{"formula": "Ru2TaIn", "sg": "No. 225", "xc": "HSE06", "calculated least direct gap [eV]": 0.47}
{"formula": "CsKTeI4", "sg": "P-1", "xc": "HSE06", "calculated least direct gap [eV]": 2.32}
{"formula": "Li6Zn5O8", "sg": "No. 1", "xc": "HSE06", "calculated least direct gap [eV]": 3.74}
{"formula": "SmHoIn2O6", "sg": "No. 38", "xc": "HSE06", "remark": "4f levels left out", "calculated least direct gap [eV]": 4.32}
{"formula": "Sc2Ti2O7", "sg": "C2/m", "xc": "HSE06", "calculated least direct gap [eV]": 5.66, "density [g/cm³]": 3.45, "energy above competing phases [meV/atom]": 0}
{"formula": "ZnTe2O5", "sg": "Pbcn", "xc": "r2SCAN", "calculated least direct gap [eV]": 2.72}
{"formula": "V2MoO8", "sg": "No. 8", "xc": "HSE06", "calculated least direct gap [eV]": 2.74}
{"formula": "Cs2AuVS4", "sg": "Fddd", "xc": "HSE06", "calculated least direct gap [eV]": 2.39}
{"formula": "K2Cu2TiS4", "sg": "No. 132", "experimental value": "band gap 2.04 eV (optical absorption)", "xc": "HSEsol", "calculated least direct gap [eV]": 2.83, "density [g/cm³]": 3.28, "energy above competing phases [meV/atom]": -67}
{"formula": "LiRaSF", "sg": "No. 63", "xc": "r2SCAN", "calculated least direct gap [eV]": 3.15}
{"formula": "PbAl2S4", "sg": "No. 66", "xc": "HSE06", "calculated least direct gap [eV]": 3.49}
{"formula": "NaTaTeO6", "sg": "No. 4", "xc": "HSE06", "calculated least direct gap [eV]": 4.17}
{"formula": "Cs2AgAuBr6", "sg": "No. 139", "xc": "HSE06", "calculated least direct gap [eV]": 0.90}
{"formula": "Rb2ZrBr6", "sg": "Fm-3m", "xc": "HSE06", "calculated least direct gap [eV]": 3.77}
{"formula": "Cs3Co2S5", "sg": "C2/m", "xc": "r2SCAN", "calculated least direct gap [eV]": 0.33}
{"formula": "Cu3CrF12", "sg": "No. 148", "xc": "r²SCAN+U", "calculated least direct gap [eV]": 0.62}
{"formula": "Ag2MoO4", "sg": "No. 70", "experimental value": "Ag2MoO4 (Fd-3m): optical gap 3.38 eV (the highest of five samples, the lowest being 3.30 eV, at an unstated temperature, by diffuse reflectance, on a powder)", "xc": "PBE", "calculated least direct gap [eV]": 1.94}
{"formula": "LiBaTeF", "sg": "No. 129", "xc": "HSE06", "calculated least direct gap [eV]": 3.37, "density [g/cm³]": 4.88, "energy above competing phases [meV/atom]": 56}
{"formula": "Cs2AgBiBr6", "sg": "No. 5", "experimental value": "Cs2AgBiBr6 (Fm-3m): smallest direct gap 2.5 eV (film, optical absorption)", "xc": "HSEsol", "calculated least direct gap [eV]": 1.62, "density [g/cm³]": 4.93, "energy above competing phases [meV/atom]": 19}
{"formula": "Cs4CaCdSe4", "sg": "No. 50", "xc": "HSE06", "calculated least direct gap [eV]": 3.08}
{"formula": "Bi2CdSe4", "sg": "Fd-3m", "xc": "HSE06", "calculated least direct gap [eV]": 1.81}
{"formula": "CsAu3S2", "sg": "No. 164", "xc": "HSE06", "calculated least direct gap [eV]": 2.70, "calculated band gap with spin-orbit coupling [eV]": 2.40}
{"formula": "BSF", "sg": "No. 156", "xc": "HSE06", "calculated least direct gap [eV]": 5.98}
{"formula": "Mg2ZnSb2", "sg": "No. 156", "xc": "HSE06", "calculated least direct gap [eV]": 1.33}